DFT results

When Ag2Zn2ThSiO12As2 in C2/c is calculated with HSE06, the calculated electronic band gap is 3.09 eV.
We ran r2SCAN+rVV10 on a (20-21)-oriented surface of RuTiAs in P-62m and found that its surface energy σ is 1.75 J m⁻².
When Ge17Se3 in Pmma (temperature: 300) is calculated with r2SCAN (remark: without scattering by electrons), the lattice thermal conductivity along the most conductive direction at 300 K (BTE, r2SCAN) is 12.63 W/(m K), the average lattice thermal conductivity κL at 300 K without isotope scattering (Boltzmann transport equation, r2SCAN) is 7.54 W/(m K), the lattice thermal conductivity along the a axis at 300 K from the Boltzmann transport equation with r2SCAN is 12.63 W/(m K), the lattice thermal cond. κ_latt ∥ b (T = 300 K, r2SCAN, Boltzmann eq.) is 5.73 W/(m K) and the κL along c at 300 K (r2SCAN-BTE) is 2.27 W/(m K).
When C19H52Br in Pmm2 is calculated with r2SCAN, the spectral width of the transparent region above the lowest plasmon frequency is 7.58 eV, the hyperbolic window width ΔE is 2.07 eV, the CIELAB chroma C*ab is 48, the CIELAB L* is 55, the a* (+ red, − green) is -3 and the yellowness (b*) is 48.
We ran PBEsol on the (10-13) surface of YZnSn in P63/mmc and found that its surface energy σ is 1.22 J m⁻².
We ran r2SCAN on In3S4 in R-3m and found that its current spin polarization P (majority minus minority) is 0.00 %, its minimum plasma frequency over all directions is 0.87 eV, its ωp (maximum over directions) is 4.08 eV, its ρ0λ is 36.8 10⁻¹⁶ Ω m², its ρ0λ along the optimal transport axis is 25.3 10⁻¹⁶ Ω m² and its resistivity × electron MFP, worst axis is 424.4 10⁻¹⁶ Ω m².
We ran r2SCAN on Cr6AlSi2B6 in Cmmm and found that its E_form is -0.35 eV atom⁻¹.
When CuAu-type In0.5Ga0.5P is calculated with ensemble Monte Carlo (on r2SCAN's valleys corrected by HSE06), the electron drift velocity under an applied field of 20 kV/cm is 1.76 10⁷ cm/s.
When CuSi2P3 in P31 (carriers: electrons) is calculated with HSE06, the minimum eigenvalue of the electron effective mass tensor at the HSE06 level is 0.25 m_0, the HSE06 electron effective mass along the heaviest direction is 0.49 m_0, the assured electron DOS mass mde calculated with the HSE06 hybrid functional is 1.56 m_0, the Nv*K* (electrons, HSE06) is 8.6, the assured Nv*K* for electrons (HSE06) is 8.6 and the min[E_CB2(k) − E_CB1(k)] for k near the CBM (HSE06) is 0.01 eV.
When chalcopyrite ZnGeAs2 (bands: hse06, direction: fastest, kelvin: 300, field: 100, length: 50) is calculated with ensemble Monte Carlo (on r2SCAN's valleys corrected by HSE06), the peak electron drift velocity is 1.48 10⁷ cm/s, the field required for 90% of maximum electron velocity is 1.2 kV/cm, the threshold field Eth for peak electron velocity is 1.7 kV/cm, the electron velocity roll-off from the peak field Ep to 2E_p is 29 %, the electron drift velocity under an applied field of 100 kV/cm is 0.57 10⁷ cm/s and the average energy per electron in an electric field of 100 kV/cm is 0.520 eV.
We ran r2SCAN+rVV10 on CuAl2 in P4/mmm and found that its K0 is 101 GPa. When CuAl2 (I4/mcm) is measured, the bulk modulus is 117 GPa (powder, equation of state fit).
We ran r2SCAN+rVV10 on the (001) surface of PoSe3 in P2/m and found that its surface energy σ is 0.17 J m⁻².
When Sn2BaLi2Te4 in R-3m is calculated with HSE06, the calculated direct gap Eg^dir is 1.70 eV and the calculated band-gap energy (incl. SOC) is 1.51 eV.
When SrSc2O4 in Pnma is calculated with r2SCAN, the net magnetic moment μ is 0.00 Bohr magnetons per atom.
We ran r2SCAN+D4 with independent particles and HSE06's gap, where absorption reaches 1 per μm on ordered GeTe0.875Se0.125 in R3m (remark: by direct transitions alone, 0.34 eV above the indirect gap) and found that its photon energy at which the absorption coefficient reaches 1 μm⁻¹ is 0.97 eV.
When TlGdTi2O6 in Cmc21 is calculated with HSE06, on the structure from r2SCAN, of the electrons alone, at long wavelengths, the refr. index is 2.276 and the birefringence Δn is 0.113.